Calculated properties

Task: estimate the PBE result for WNbO4 (No. 65).
Answer: volume per atom 11.6 Å^3/atom

Experiment gives Fe (Im-3m) a volume of 11.77 Å³/atom (300 K, diffraction).
Q: What does MEAM (force field) give for alpha-Fe?
A: The volume per atom is 11.7 Å^3/atom.